Calculated properties

r2SCAN gives stephanite (Ag5SbS4) a cell length a of 7.790 angstrom, a unit cell dimension b of 12.387 angstrom and a c lattice constant of 8.811 angstrom. In the lab, Ag5SbS4 (Cmc21) shows a = 7.833, b = 12.458, c = 8.527 Å (single crystal, 293 K, single-crystal X-ray diffraction, on the paper's own axes).

revPBE predicts that BaEr2CuO5 (barium erbium copper oxide) (space group Pnma) has a cell length a of 12.230 angstrom, a unit cell dimension b of 5.699 angstrom and a c lattice constant of 7.251 angstrom. In the lab, it shows a = 12.12, b = 5.613, c = 7.093 Å (diffraction, on the paper's own axes).

RPBE gives sulvanite Cu3NbS4 (space group P-43m) a cell length a of 5.639 angstrom. As measured, it has a = 5.5 Å (X-ray diffraction).

HSE06+D3 gives Cr (space group Im-3m) a cell length a of 2.995 angstrom. As measured, it has a = 2.884 Å (synthetic).

HSEsol predicts that monticellite (CaMgSiO4) (space group Pnma) has a cell length a of 11.027 angstrom, a unit cell dimension b of 6.315 angstrom and a c lattice constant of 4.785 angstrom. Experiment gives it a = 11.105, b = 6.381, c = 4.821 Å (diffraction, on the paper's own axes).

RPBE predicts that Ba2CuTeO6 (space group C2/m) (remark: it relaxed far from the starting structure) has a cell length a of 11.142 angstrom, a unit cell dimension b of 5.766 angstrom, a c lattice constant of 10.312 angstrom and a lattice angle β of 104.64 °.

r²SCAN0 predicts that intermetallic GdAg2 (space group I4/mmm) has a cell length a of 3.763 angstrom and a c lattice constant of 9.283 angstrom. As measured, it has a = 3.728, c = 9.296 Å (MoSi2 type, X-ray diffraction).

MS2 gives BaFeSi4O10 (space group P4/ncc) a cell length a of 7.519 angstrom and a c lattice constant of 16.284 angstrom. Experimentally, BaFeSi4O10 (P4/ncc) has a = 7.516, c = 16.077 Å (gillespite).

rev-vdW-DF2 gives intermetallic RuGa2 (space group Fddd) a cell length a of 4.761 angstrom, a unit cell dimension b of 8.235 angstrom and a c lattice constant of 8.722 angstrom. Measurements on it find a = 8.19, c = 8.712 Å (orthorhombic TiSi2 type, ceramic, powder XRD, on the paper's own axes).

RPBE predicts that orthorhombic CrB has a cell length a of 2.944 angstrom, a unit cell dimension b of 7.880 angstrom and a c lattice constant of 2.931 angstrom. As measured, it has a = 2.978, b = 7.87, c = 2.935 Å (on the paper's own axes).

HSEsol predicts that Cs2HgSe2 (cesium mercury selenide) (space group Pbam) has a cell length a of 8.213 angstrom, a unit cell dimension b of 10.335 angstrom and a c lattice constant of 4.716 angstrom. Measurements on it find a = 8.185, b = 10.33, c = 4.711 Å (100 K, diffraction, on the paper's own axes).

r²SCAN+D3 gives Be (space group P6_3/mmc) a cell length a of 2.239 angstrom and a c lattice constant of 3.541 angstrom. Experiment gives it a = 2.27, c = 3.59 Å (hexagonal).

vdW-DF-cx gives InNbO4 (indium niobium oxide) (space group P2/c) a cell length a of 4.856 angstrom, a unit cell dimension b of 5.805 angstrom, a c lattice constant of 5.153 angstrom and a lattice angle β of 91.02 °. Experimentally, it has a = 4.836, b = 5.771, c = 5.144 Å (powder X-ray diffraction, on the paper's own axes).

r²SCAN+rVV10 predicts that Ca12Al14O33 (calcium aluminum oxide) (space group I-4) has a cell length a of 11.972 angstrom and a c lattice constant of 11.876 angstrom.

r2SCAN predicts that Cs2SnP2Se6 (space group P2_1/c) has a cell length a of 10.228 angstrom, a unit cell dimension b of 13.045 angstrom, a c lattice constant of 11.472 angstrom and a lattice angle β of 94.43 °.

HSE06+D3 gives Gd2O3 (space group Ia-3) a cell length a of 10.707 angstrom. Experiment gives it a = 10.812 Å (C-rare earth (bixbyite), not the stable form).

PBE+U predicts that CdCl2-type NiCl2 (space group R-3m) has a cell length a of 3.541 angstrom and a c lattice constant of 20.341 angstrom. In experiments on NiCl2 (R-3m), a = 3.483, c = 17.4 Å (diffraction).

PBEsol predicts that NaSc(SeO3)2 (space group Pnma) has a cell length a of 12.696 angstrom, a unit cell dimension b of 5.503 angstrom and a c lattice constant of 8.160 angstrom. In the lab, it shows a = 12.807, b = 5.465, c = 8.141 Å (298 K, diffraction, on the paper's own axes).

AM05 predicts that Bi2CdS4 (space group C2/m) has a cell length a of 13.074 angstrom, a unit cell dimension b of 3.969 angstrom, a c lattice constant of 14.673 angstrom and a lattice angle β of 116.00 °. As measured, Bi2CdS4 (C2/m) has a = 13.12, b = 3.986, c = 14.623 Å (single crystal, 296.2 K, single-crystal X-ray diffraction, on the paper's own axes).

RPBE gives BaHgS2 (barium mercury sulfide) (space group Pmc2_1) a cell length a of 4.340 angstrom, a unit cell dimension b of 14.882 angstrom and a c lattice constant of 7.573 angstrom. In the lab, it shows a = 4.217, b = 14.409, c = 7.335 Å (296 K, diffraction, on the paper's own axes).

PBE0 predicts that Laves phase RbBi2 has a cell length a of 9.634 angstrom. When it is measured, a = 9.601 Å (C15 Cu2Mg type).

AM05 gives NiSO4 (space group Cmcm) a cell length a of 5.151 angstrom, a unit cell dimension b of 7.874 angstrom and a c lattice constant of 6.297 angstrom. When it is measured, a = 5.155, b = 7.842, c = 6.338 Å (diffraction, on the paper's own axes).

MS2 gives topaz-OH (Al2SiO4(OH)2) (space group Pnma) a cell length a of 8.946 angstrom, a unit cell dimension b of 8.528 angstrom and a c lattice constant of 4.667 angstrom.

MS2 predicts that sursassite (Mn2Al3Si3O11(OH)3) has a cell length a of 8.645 angstrom, a unit cell dimension b of 5.742 angstrom, a c lattice constant of 9.689 angstrom and a lattice angle β of 109.14 °.

vdW-DF2 gives BaMn2As2 (barium manganese arsenide) (space group I4/mmm) a cell length a of 4.208 angstrom and a c lattice constant of 13.882 angstrom. Experimentally, it has a = 4.168, c = 13.468 Å (tetragonal ThCr2Si2-type, 300 K, neutron powder diffraction).

HSE06+D3 gives Cd4P2I3 (space group Pbca) a cell length a of 12.479 angstrom, a unit cell dimension b of 12.779 angstrom and a c lattice constant of 12.561 angstrom. Experiment gives Cd4P2I3 (Pbca) a = 12.654, b = 12.89, c = 12.725 Å (diffraction, on the paper's own axes).

r²SCAN0 predicts that orthorhombic GdScO3 has a cell length a of 5.730 angstrom, a unit cell dimension b of 7.914 angstrom and a c lattice constant of 5.464 angstrom. In experiments on it, a = 5.745, b = 7.931, c = 5.481 Å (orthorhombic perovskite, Pnma setting, powder X-ray diffraction, on the paper's own axes).

revPBE+D3 gives orthorhombic GdAlO3 a cell length a of 5.314 angstrom, a unit cell dimension b of 7.448 angstrom and a c lattice constant of 5.247 angstrom. When it is measured, a = 5.305, b = 7.449, c = 5.254 Å (295 K, diffraction, on the paper's own axes).

r2SCAN predicts that Eu3Sb4S9 (space group Pnma) has a cell length a of 16.271 angstrom, a unit cell dimension b of 4.006 angstrom and a c lattice constant of 24.175 angstrom. When it is measured, a = 16.495, b = 4.031, c = 23.843 Å (diffraction, on the paper's own axes).

PBE0 gives tetragonal Cd3P2 a cell length a of 8.790 angstrom and a c lattice constant of 12.347 angstrom. In the lab, it shows a = 8.754, c = 12.267 Å (diffraction).

SCAN gives CdI2-type VCl2 (space group P-3m1) a cell length a of 3.572 angstrom and a c lattice constant of 6.004 angstrom. When it is measured, a = 3.6, c = 5.84 Å (CdI2 type, 298 K).

optB86b-vdW predicts that ZrSeS (space group P3m1) has a cell length a of 3.709 angstrom and a c lattice constant of 5.999 angstrom.